[DFT-PBEsol] LaZrNbN3 (P21/m, No. 11), (1 0 0)-oriented surface, film thickness 11.2 Å: N(E) within ~0.2 eV of EF = 0.401 states/eV per atom
[DFT-HSE06] Al6C3N2 (R-3m, No. 166), hydrogen atom occupying a nitrogen lattice site (H(N)), on 1 of 8 sublattice sites: ΔE_sub = 4.2 eV
[MS0] In3P2Sb (Cm), Sn substituting for In (site 1 of 6), 1 in 18 (remark: doubtful: it includes the strain energy of another functional's geometry): ΔE_sub = 0.9 eV
[DFT-HSE06] YbCu2Si2 (I4/mmm) (remark: doubtful: it includes the strain energy of another functional's geometry): E_form = -0.4 eV/atom
[PET-MAD-S 1.6 (machine-learned potential)] Rh2Pt (Pnma), neutral Rh-on-Pt antisite, 24-atom cell, Rh-rich: defect formation energy = -0.1 eV
[optB88-vdW] Ti3TaAl4 (C2/m, No. 12), gallium atom occupying an aluminum lattice site (Ga(Al)) (site 1 of 2), on 1 of 16 sublattice sites: N(E) within ~0.4 eV of EF = 0.739 states/eV per atom
[HSE12s] AgGa2AsSe2 (I-4m2, No. 119), tin atom occupying a gallium lattice site (Sn(Ga)), on 1 of 10 sublattice sites (remark: doubtful: a hybrid seldom loses a moment, so this one has probably kept a false state from its start): theoretical width of the largest electronic gap close to EF = 0.676 eV, theoretical E_LUMO − E_HOMO = 0.000 eV, total spin magnetic moment of the cell = 0.000 μ_B, highest spin magnetic moment among all atomic sites = 0.000 μ_B
[DFT-r2SCAN] Sc6Ag5Sn (Immm, No. 71), (0 0 1)-oriented surface, film thickness 7.2 Å: theoretical bandgap = 0.0 eV
[DFT-HSE06] ordered Si0.5Ge0.3Sn0.2 (Imm2, No. 44), neutral tin vacancy (V(Sn)) (next to 2 Ge and 2 Si), 30-atom host supercell: theoretical E_LUMO − E_HOMO = 0.000 eV
[DFT-HSE06] Sn5BiSe6 (C2/m), Pb substituting for Sn (site 3 of 3), 1 in 20 (remark: doubtful: it includes the strain energy of another functional's geometry): ΔE_sub = -0.4 eV
[r²SCAN+D3(BJ)+SOC] Cu3Au-type Pt3In: cell volume per atom = 16 Å³ per atom; vs experiment: volume = 15.86 Å³/atom (diffraction)
[DFT-r2SCAN] wolframite-type nickel molybdate, fluorine atom occupying an oxygen lattice site (F(O)) (next to 1 Mo and 2 Ni), on 1 of 16 sublattice sites (remark: not the ground state): cell length a = 4.576 angstrom, b-axis length = 5.640 angstrom, unit cell dimension c = 4.923 angstrom, mean distance between the dopant and its 3 nearest neighbours = 2.076 angstrom, relative variation of the volume per atom = 0.966 %
[DFT-HSE06] Ag, (311) film, about 10 Å thick, with Al for the outermost Ag: N(E) within ~0.2 eV of EF = 0.260 states/eV per atom
[DFT-PBEsol] TaRh3, film with its surfaces parallel to the (0001) planes, ~11 Å thick, outermost Rh replaced by Cu: electron work function = 4.7 eV
[WC] Zr3Ga7 (C2/m, No. 12), (1 1 0)-oriented surface, film thickness 7.7 Å (remark: doubtful: it includes the strain energy of another functional's geometry): specific surface energy = 1.5 J/m²
[DFT-r2SCAN] ZrReS4, tantalum atom occupying a rhenium lattice site (Ta(Re)) in a sheet, on 1 of 6 sublattice sites: cell length a = 6.844 angstrom, b-axis length = 11.96 angstrom, vertical distance between the top and bottom atoms = 3.294 angstrom, mean distance between the dopant and its 7 nearest neighbours = 2.573 angstrom, relative variation of the area per atom = 0.999 %